Computed values

Cd₂SeTe (R3m, No. 160) by PET-OMAD-S (machine-learned potential) => atomic volume 31 Å³ per atom
TiAl₂ intermetallic (Fm3̄m, No. 225) by EAM (force field) => atomic volume 21 Å³ per atom [lab value: TiAl2 (Cmmm): volume 16.09 Å³/atom (diffraction)]
HfAu2Sn (Fm-3m) by PBEsol => atomic volume 19 Å³ per atom
LiRuIn₂ intermetallic (Fm3̄m, No. 225) by PET-OMAD-S (machine-learned potential) => atomic volume 17 Å³ per atom [lab value: volume 16.69 Å³/atom (diffraction)]
α-elemental tin, under biaxial strain of +2.25% in the (110) plane by PBEsol => atomic volume 36 Å³ per atom [lab value: unstrained Sn (Fd-3m): volume 34.19 Å³/atom (diffraction)]
rock-salt PbSe (Fm-3m), +2.25% biaxial strain in the (001) plane by r2SCAN => atomic volume 31 Å³ per atom [lab value: unstrained PbSe (Fm-3m): volume 28.71 Å³/atom (diffraction)]
perovskite potassium trifluoromagnesate (Pm3̄m, No. 221) by LDA => atomic volume 12 Å³ per atom [lab value: volume 12.70 Å³/atom (diffraction)]
Pt₃Au intermetallic (Pm3̄m, No. 221) by PBE => atomic volume 16 Å³ per atom